LAK predicts that trigonal Ba2CoZnO2S2 (P3m1) (under biaxial strain of +1.2% in the (0001) plane) has a computed Eg of 1.59 eV. r²SCAN gives HfTiGe (P4/nmm) (+3% biaxial strain in the (110) plane) a relative change in the (110) interplanar spacing of -1.658 %. GGA-PBEsol predicts that Cu (Fm-3m) (-1.5% uniaxial strain along [001]) has a mean atomic volume of 11.4 Å³ per atom. Experiment gives unstrained Cu (Fm-3m) a volume of 11.50 Å³/atom (diffraction). r²SCAN predicts that orthorhombic La2OsRhSi4 (Amm2) has a density of electronic states g(E) within roughly 0.2 eV on either side of the Fermi level of 0.405 states/eV per atom. r²SCAN+rVV10 predicts that Ca2CrO3I (P4/nmm) (on the lattice of Ca2CrO3Br) has an orientationally averaged effective hole mass (harmonic average) of 2.817 mₑ, a maximum spin magnetic moment on a single atom of 2.387 Bohr magnetons and an atomic orbital magnetic moment (most magnetic element) of -0.021 Bohr magnetons. HSEsol predicts that rhombohedral Zr2Ta3Cr (R-3m) has a density of electronic states g(E) within roughly 0.2 eV on either side of the Fermi level of 0.802 states/eV per atom. r²SCAN gives La2CuP2O (C2/m) (-1.5% biaxial strain in the (001) plane, other dimensions held) a mean nearest-neighbour distance of 2.315 Å, a minimum first-shell coordination distance d_min of P of 2.208 Å and a longest P bond length in the first coordination shell of 2.301 Å. optB86b-vdW predicts that monoclinic Ga2S3 ([001]–[010] shear strain: +3.38%) has a computed minimum direct band gap of 1.792 eV. Experiment gives unstrained Ga2S3 (Cc) a band gap of 3.2 eV. GGA-PBEsol predicts that monoclinic CuNiO2 (C2/m) has a ΔEf of -0.76 eV per atom. r²SCAN gives α-SrSiO3 (C2/c) (under biaxial strain of -1% in the (010) plane) a computed Eg of 5.34 eV. r²SCAN+SOC predicts that Zn2InSb2 (I4/mmm) (-1.2% biaxial strain in the (110) plane) has a density of electronic states g(E) within roughly 0.2 eV on either side of the Fermi level of 0.323 states/eV per atom, a strain energy of 0.364 meV/atom and an average in-plane stress (tensile positive) of -0.222 GPa. PBEsol+DMFT predicts that tetragonal HfTiRu3 (P4mm) has a computed Eg of 0.00 eV. mBJ predicts that wurtzite-stannite MgCu2SiSe4 (under biaxial strain of +1.5% in the (010) plane) has a computed Eg of 1.57 eV. r²SCAN+rVV10 predicts that 4H-SnS2 (P63mc) has a strong-absorption onset (α = 10 μm⁻¹) of 2.708 eV, a reflectivity at 589 nm of 25.90 %, a n at 589 nm of 3.072, an extinction coefficient κ (λ = 589 nm) of 0.030, a n at 193 nm of 2.428 and an extinction coefficient κ (λ = 193 nm) of 2.353. Measurements on SnS2 (P-3m1) find a refractive index of 2.85 (in the basal plane). rev-vdW-DF2 predicts that trigonal AgNiRhCl6 (P-31m) has a mean atomic volume of 21.4 Å³ per atom. GGA-PBEsol gives In2Ga3P5 (Imm2) (-1.6% biaxial strain in the (100) plane) an orientationally averaged effective hole mass (harmonic average) of 0.199 mₑ, a strain energy of 5.795 meV/atom and an average in-plane stress (tensile positive) of -2.657 GPa. r²SCAN predicts that orthorhombic Au2Ag3NiIn2 (Amm2) has a ΔEf of -0.05 eV per atom. GGA-PBEsol gives monoclinic Ta2Nb2CN3 (Cm) (-1% uniaxial strain parallel to [100]) a mean atomic volume of 10.5 Å³ per atom. LDA (VWN) predicts that Co (Fm-3m) has a total magnetic moment per atom of 1.59 μB/atom. In the lab, Co (Fm-3m) shows a saturation moment per atom of 1.7 μB (fcc, bulk phase value). PBEsol+D3(BJ) gives triclinic C6H12N2S4 (P-1) a mean atomic volume of 9.8 Å³ per atom. r²SCAN predicts that tetragonal Zr2Fe2GeSb (I-42d) (collinear AFM, moments changing sign from one (001) plane to the next) has a computed Eg of 0.00 eV. r²SCAN gives hexagonal CoWSb2 (P63/mmc) a mean atomic volume of 18.3 Å³ per atom. HSE gives monoclinic ScYSe3 (P21/m) a polycrystalline shear wave velocity of 2.166 km s⁻¹ and a θD from the mean sound velocity of 238.7 K. PET-MAD-S 1.6 (machine-learned potential) predicts that monoclinic K4Au4SnPb (C2) has a mean atomic volume of 30.1 Å³ per atom.